Computed values

Task: estimate the HSE06 result for Fe2InY2 (No. 65).
Answer: Debye temperature (elastic) 275.4 K

Task: estimate the r2SCAN+D3(BJ) result for Br7GaSe (No. 7).
Answer: a-axis length 6.547 Å, lattice constant b 6.479 Å, unit-cell parameter c 14.60 Å, mass density 3.873 g/cc, average distance from each atom to its closest neighbor 2.339 Å and conventional unit-cell parameter β 101.3 deg
Experiment gives it c = 14.316 Å (single crystal, 208 K, single-crystal X-ray diffraction, on the paper's own axes).

Q: What does MACE-MPA-0+D3(BJ) (machine-learned potential) give for BaCa2OP2Sr (No. 107) (remark: without LO-TO splitting)?
A: The highest phonon wavenumber at q = 0 (without LO–TO splitting) is 406 1/cm.

Task: estimate the MACE-MPA-0 (machine-learned potential) result for CuO3Y (No. 57).
Answer: ΔHf -2.20 eV atom⁻¹

Q: What does PET-OMat-S (machine-learned potential) give for double perovskite O6Sr2TaY (at 4 GPa)?
A: The average volume per atom is 14.0 A^3/atom.
As measured, O6Sr2TaY (P21/c) at ambient pressure has a volume of 14.04 Å³/atom (293 K, diffraction).

Task: estimate the rVV10 result for Cd3MgSe4 (No. 160).
Answer: calculated band gap Eg 0.62 eV

Task: estimate the rev-vdW-DF2 result for TaVSSe3 (P3m1) (on the lattice of TaSnSSe3).
Answer: net magnetization 0.18 μB per atom

Q: What does HSE06 give for AlAsInP (No. 8)?
A: The calculated minimum direct band gap is 1.922 eV.